PET-OMat-S (machine-learned potential) gives Ti8Mn3Ag (P4/mmm) an elastic stiffness constant C44 of 22.64 GPa and a VRH Poisson's ratio of 0.369.
DFT-PBEsol predicts that Cs2MnF4 (I4/mmm) has an elastic stiffness constant C44 of 7.63 GPa, a maximum local spin moment of 4.445 μ_B, a VRH Poisson's ratio of 0.336, an aggregate compressional wave velocity VP of 3.383 km/s, a transverse acoustic velocity vT in polycrystalline form of 1.682 km/s and a θD from the mean sound velocity of 209.0 K.
Stillinger-Weber (force field) gives CdZn4Se4Te (R3m) an elastic stiffness constant C44 of 22.73 GPa, a VRH Poisson's ratio of 0.314, an aggregate compressional wave velocity VP of 4.413 km/s, a transverse acoustic velocity vT in polycrystalline form of 2.297 km/s and a θD from the mean sound velocity of 262.6 K.
Stillinger-Weber (force field) predicts that CdHg3Zn4Se8 (P3m1) (in the CdHg3Zn4S8 lattice) has an elastic stiffness constant C44 of 29.97 GPa, a VRH Poisson's ratio of 0.370, an aggregate compressional wave velocity VP of 4.093 km/s, a transverse acoustic velocity vT in polycrystalline form of 1.859 km/s and a θD from the mean sound velocity of 221.8 K.
PET-OMat-S (machine-learned potential) gives Y2HgAl (P4/mmm) (on the lattice of Y2ZnAl) an elastic stiffness constant C44 of 61.44 GPa, a VRH Poisson's ratio of 0.306, an aggregate compressional wave velocity VP of 4.221 km/s, a transverse acoustic velocity vT in polycrystalline form of 2.232 km/s and a θD from the mean sound velocity of 260.6 K.
MACE-MPA-0 (machine-learned potential) gives In4AlP2As3 (R3m) an elastic stiffness constant C44 of 21.03 GPa, a VRH Poisson's ratio of 0.325, a HV (empirical estimate) of 3.769 GPa, an aggregate compressional wave velocity VP of 4.501 km/s, a transverse acoustic velocity vT in polycrystalline form of 2.293 km/s and a θD from the mean sound velocity of 254.9 K.
DFT-HSE06 predicts that HfZrPtCo (F-43m) has an elastic stiffness constant C44 of 64.94 GPa, a maximum local spin moment of 1.927 μ_B, a VRH Poisson's ratio of 0.335, an aggregate compressional wave velocity VP of 4.421 km/s, a transverse acoustic velocity vT in polycrystalline form of 2.205 km/s and a θD from the mean sound velocity of 282.2 K.
PET-OMat-S (machine-learned potential) predicts that YCdAl (P63/mmc) has an elastic stiffness constant C44 of 49.30 GPa, a VRH Poisson's ratio of 0.218, an aggregate compressional wave velocity VP of 4.763 km/s, a transverse acoustic velocity vT in polycrystalline form of 2.861 km/s and a θD from the mean sound velocity of 331.5 K.
PET-OMAD-S (machine-learned potential) gives Ga4Al3N4As3 (R3m) an elastic stiffness constant C44 of 32.26 GPa, a VRH Poisson's ratio of 0.342, a HV (empirical estimate) of 5.444 GPa, an aggregate compressional wave velocity VP of 5.519 km/s, a transverse acoustic velocity vT in polycrystalline form of 2.706 km/s and a θD from the mean sound velocity of 363.4 K.
PET-OMat-S (machine-learned potential) predicts that Cu2FeAlO4 (P-3m1) has an elastic stiffness constant C44 of 30.55 GPa, a VRH Poisson's ratio of 0.286, an aggregate compressional wave velocity VP of 6.672 km/s, a transverse acoustic velocity vT in polycrystalline form of 3.652 km/s and a θD from the mean sound velocity of 554.5 K.
DFT-PBEsol gives Li3YAs2 (P-3m1) an elastic stiffness constant C44 of 50.25 GPa, a VRH Poisson's ratio of 0.171, an aggregate compressional wave velocity VP of 5.400 km/s, a transverse acoustic velocity vT in polycrystalline form of 3.403 km/s and a θD from the mean sound velocity of 433.9 K.
When HgSe (F-43m) is measured, the Poisson's ratio is 0.361 (isotropic average of measured elastic constants). When HgSe (zincblende, F-43m) is measured, the Debye temperature is 151 K (from elastic constants, low-temperature limit). Stillinger-Weber (force field) predicts that HgSe (R3m) has an elastic stiffness constant C44 of 17.02 GPa, a VRH Poisson's ratio of 0.337, an aggregate compressional wave velocity VP of 3.050 km/s, a transverse acoustic velocity vT in polycrystalline form of 1.511 km/s and a θD from the mean sound velocity of 166.0 K.
DFT-r2SCAN predicts that AmAs (R-3m) (remark: not the ground state; doubtful) has an elastic stiffness constant C44 of 52.28 GPa, a maximum zone-centre vibrational frequency of the computational cell of 150.8 cm⁻¹, a VRH Poisson's ratio of 0.254, an aggregate compressional wave velocity VP of 3.314 km/s, a transverse acoustic velocity vT in polycrystalline form of 1.902 km/s and a θD from the mean sound velocity of 210.7 K.
PET-OMat-S (machine-learned potential) gives Fe4MnPdPt4Ni2 (P4mm) an elastic stiffness constant C44 of 97.37 GPa, a VRH Poisson's ratio of 0.313, an aggregate compressional wave velocity VP of 4.597 km/s, a transverse acoustic velocity vT in polycrystalline form of 2.399 km/s and a θD from the mean sound velocity of 335.2 K.
PET-OMat-S (machine-learned potential) gives V2CrMo (P4/mmm) an elastic stiffness constant C44 of 25.76 GPa, a VRH Poisson's ratio of 0.399, an aggregate compressional wave velocity VP of 6.010 km/s, a transverse acoustic velocity vT in polycrystalline form of 2.462 km/s and a θD from the mean sound velocity of 348.6 K.
PET-OMat-S (machine-learned potential) predicts that Ti2Ir2Co2CdGa (P-4m2) has an elastic stiffness constant C44 of 98.59 GPa, a VRH Poisson's ratio of 0.368, an aggregate compressional wave velocity VP of 4.803 km/s, a transverse acoustic velocity vT in polycrystalline form of 2.194 km/s and a θD from the mean sound velocity of 303.3 K.
DFT-PBEsol predicts that MgZrPd2 (Fm-3m) has an elastic stiffness constant C44 of 53.48 GPa, a VRH Poisson's ratio of 0.366, an aggregate compressional wave velocity VP of 4.841 km/s, a transverse acoustic velocity vT in polycrystalline form of 2.224 km/s and a θD from the mean sound velocity of 290.4 K.
SevenNet-0 (machine-learned potential) gives PdAu3Sn6 (P3m1) an elastic stiffness constant C44 of 10.77 GPa, a VRH Poisson's ratio of 0.436, an aggregate compressional wave velocity VP of 2.807 km/s, a transverse acoustic velocity vT in polycrystalline form of 0.948 km/s and a θD from the mean sound velocity of 110.6 K.
PET-OMat-S (machine-learned potential) gives Mo3GaC2 (P63/mmc) an elastic stiffness constant C44 of 126.8 GPa, a VRH Poisson's ratio of 0.285, an aggregate compressional wave velocity VP of 6.279 km/s, a transverse acoustic velocity vT in polycrystalline form of 3.445 km/s and a θD from the mean sound velocity of 493.4 K.
PET-OMat-S (machine-learned potential) predicts that RuGe4 (P3121) has an elastic stiffness constant C44 of 54.42 GPa, a VRH Poisson's ratio of 0.291, an aggregate compressional wave velocity VP of 4.723 km/s, a transverse acoustic velocity vT in polycrystalline form of 2.565 km/s and a θD from the mean sound velocity of 326.0 K.
DFT-PBEsol predicts that Ga4SnSb2Se (I-42m) has an elastic stiffness constant C44 of 35.10 GPa, a VRH Poisson's ratio of 0.263, an aggregate compressional wave velocity VP of 3.999 km/s, a transverse acoustic velocity vT in polycrystalline form of 2.269 km/s and a θD from the mean sound velocity of 248.5 K.
MACE-MPA-0 (machine-learned potential) predicts that LaFeN2 (P3121) has an elastic stiffness constant C44 of 63.04 GPa, a VRH Poisson's ratio of 0.314, an aggregate compressional wave velocity VP of 5.476 km/s, a transverse acoustic velocity vT in polycrystalline form of 2.854 km/s and a θD from the mean sound velocity of 394.2 K.
PET-OMat-S (machine-learned potential) gives HgMg7S6Se2 (P3m1) an elastic stiffness constant C44 of 15.10 GPa, a VRH Poisson's ratio of 0.348, an aggregate compressional wave velocity VP of 4.924 km/s, a transverse acoustic velocity vT in polycrystalline form of 2.379 km/s and a θD from the mean sound velocity of 274.1 K.
DFT-HSE06 gives Rh2CuGe (Fm-3m) an elastic stiffness constant C44 of 97.46 GPa, a VRH Poisson's ratio of 0.336, an aggregate compressional wave velocity VP of 5.558 km/s, a transverse acoustic velocity vT in polycrystalline form of 2.764 km/s and a θD from the mean sound velocity of 393.0 K.
PET-OMAD-S (machine-learned potential) gives AgZnIn2 (R-3m) an elastic stiffness constant C44 of 25.88 GPa, a VRH Poisson's ratio of 0.368, an aggregate compressional wave velocity VP of 3.198 km/s, a transverse acoustic velocity vT in polycrystalline form of 1.460 km/s and a θD from the mean sound velocity of 180.4 K.
DFT-r2SCAN gives Cd2Hg2STe3 (P3m1) an elastic stiffness constant C44 of 10.96 GPa, a VRH Poisson's ratio of 0.366, an aggregate compressional wave velocity VP of 2.999 km/s, a transverse acoustic velocity vT in polycrystalline form of 1.377 km/s and a θD from the mean sound velocity of 144.1 K.
DFT-r2SCAN gives Pd6AuCu (P4/mmm) an elastic stiffness constant C44 of 72.09 GPa, a VRH Poisson's ratio of 0.372, an aggregate compressional wave velocity VP of 4.411 km/s, a transverse acoustic velocity vT in polycrystalline form of 1.988 km/s and a θD from the mean sound velocity of 271.7 K.
PET-OMat-S (machine-learned potential) gives Fe2PtPdNi2 (P4/mmm) an elastic stiffness constant C44 of 102.5 GPa, a VRH Poisson's ratio of 0.294, an aggregate compressional wave velocity VP of 4.770 km/s, a transverse acoustic velocity vT in polycrystalline form of 2.576 km/s and a θD from the mean sound velocity of 365.6 K.
PET-OMat-S (machine-learned potential) predicts that Fe6InSb (P4/mmm) has an elastic stiffness constant C44 of 82.92 GPa, a VRH Poisson's ratio of 0.295, an aggregate compressional wave velocity VP of 4.730 km/s, a transverse acoustic velocity vT in polycrystalline form of 2.550 km/s and a θD from the mean sound velocity of 353.9 K.
PET-OMat-S (machine-learned potential) predicts that Li3VO4 (I4/mmm) (on the lattice of Li3NbO4) has an elastic stiffness constant C44 of 89.53 GPa, a VRH Poisson's ratio of 0.133, an aggregate compressional wave velocity VP of 7.133 km/s, a transverse acoustic velocity vT in polycrystalline form of 4.640 km/s and a θD from the mean sound velocity of 721.6 K.
DFT-PBEsol predicts that Zr5FeZn4 (P4/mmm) has an elastic stiffness constant C44 of 31.87 GPa, a VRH Poisson's ratio of 0.364, an aggregate compressional wave velocity VP of 4.827 km/s, a transverse acoustic velocity vT in polycrystalline form of 2.231 km/s and a θD from the mean sound velocity of 288.9 K.
PET-OMat-S (machine-learned potential) predicts that Zr6SnBi2 (P-62m) has an elastic stiffness constant C44 of 44.78 GPa, a VRH Poisson's ratio of 0.341, an aggregate compressional wave velocity VP of 4.172 km/s, a transverse acoustic velocity vT in polycrystalline form of 2.050 km/s and a θD from the mean sound velocity of 238.1 K.